DFT results

At the PBEsol level, monoclinic TiFeMnO5 (#8) shows a mean atomic volume of 11.1 Å^3/atom. According to LDA, orthorhombic ordered AlSb0.5As0.5 (#31) has a softest optical mode frequency at q = 0 (negative if unstable) of 58.24 cm-1. According to PBEsol, trigonal AlGa2N3 (#156) ((0001) biaxial strain, ε = -0.75%) has a harmonic mean of the directional hole effective masses of 0.604 m0, a strain energy of 1.799 meV atom⁻¹ and a direction-averaged in-plane stress σ_ip (positive for tension) of -3.381 GPa. According to vdW-DF2, trigonal ordered Ga0.5Al0.5N (#156) ((0001) in-plane biaxial strain of +3%, no out-of-plane cell relaxation) has an electron band mass of 0.22 m0. At the LDA level, B2 MnNi shows a total magnetic moment per atom of 2.08 μB per atom. According to PBEsol, hexagonal HgCaOS (#186) ((0001) in-plane biaxial strain of +1.6%, no out-of-plane cell relaxation) has a softest optical mode frequency at q = 0 (negative if unstable) of 23.85 cm-1. At the AM05 level, hexagonal ZnTe (zinc telluride) (#186) (initial space group P63mc, form 1) shows a mean atomic volume of 28.1 Å^3/atom. Experiment gives ZnTe (F-43m) a volume of 28.22 Å³/atom (diffraction). At the GFN1-xTB (tight binding) level, titanium dioxide-B (+2.4% [010] uniaxial strain) shows a mean atomic volume of 10.7 Å^3/atom. Experimentally, unstrained TiO2 (P42/mnm) has a volume of 10.41 Å³/atom (diffraction).